First-principles data

We ran GGA-PBE on an IrCu(11-20) slab (P-6m2, hexagonal) (t<sub>film</sub> = 6.6 Å) and found that its vacuum work function is 4.7 eV.
When a PtAu(11-20) slab (P-6m2, hexagonal) (t<sub>film</sub> = 9.7 Å) is calculated with WC, the vacuum work function is 5.3 eV.
When the (001) surface of Sn4Ge3 (C2/m) (18.5 Å film) is calculated with GGA-PBE, the vacuum work function is 4.2 eV.
When a (110)-oriented film of In (indium) (thickness of about 15 Å, with substitution of the outermost In by Sn) is calculated with GGA-PBEsol, the vacuum work function is 4.2 eV.
When a WC-type niobium nitride(11-20) slab (P-6m2, hexagonal) (t<sub>film</sub> = 5.9 Å) is calculated with GGA-PBE, the vacuum work function is 3.6 eV. In experiments on NbN (phase not stated), the work function is 3.92 eV.
We ran GGA-PBE on the (101) facet of Ni<sub>2</sub>B (dinickel boride) (I4/mcm, tetragonal) (t<sub>film</sub> = 4.8 Å) and found that its vacuum work function is 4.8 eV.
We ran r²SCAN+rVV10 on the (001) surface of alpha-ZrSi (Pnma) (5.3 Å film) and found that its vacuum work function is 4.0 eV.
We ran WC on a TaMo<sub>3</sub>N<sub>4</sub>(10-10) slab (P-3m1, trigonal) (t<sub>film</sub> = 12.3 Å) and found that its vacuum work function is 4.5 eV.
We ran GGA-PBE on the (11-20) surface of TaWN2 (P-6m2) (4.3 Å film) and found that its vacuum work function is 3.7 eV.
When a TiRuAgAl(110) slab (F-43m, cubic) (t<sub>film</sub> = 4.4 Å) is calculated with GGA-PBEsol, the vacuum work function is 4.4 eV.
We ran AM05 on the (001) facet of MnAs (manganese arsenide) (Pnma, orthorhombic) (t<sub>film</sub> = 8.9 Å) and found that its vacuum work function is 4.6 eV.
We ran GGA-PBEsol on the (010) surface of CsRb (P21/m) (21.0 Å film) and found that its vacuum work function is 2.2 eV.
We ran vdW-DF-C09 on a (100)-oriented film of LaGaAl (≈13-Å-thick layer with the outermost Al substituted by Sn, indices in the ordered crystal's lattice basis) and found that its vacuum work function is 3.1 eV.
When a cubic titanium carbide(001) slab (t<sub>film</sub> = 4.3 Å) is calculated with GGA-PBE, the vacuum work function is 3.8 eV. Measurements on the (001) surface of TiC (Fm-3m) find a work function of 3.8 eV ((001) face, experiment quoted from Oshima et al.).
We ran GGA-PBE on a HfMoN<sub>2</sub>(11-20) slab (P-6m2, hexagonal) (t<sub>film</sub> = 10.8 Å) and found that its vacuum work function is 3.0 eV.
We ran r²SCAN on the (001) surface of C54 TiSi2 (Fddd) (4.3 Å film) and found that its vacuum work function is 3.9 eV. In the lab, TiSi2 (Fddd) shows a work function of 3.95 eV.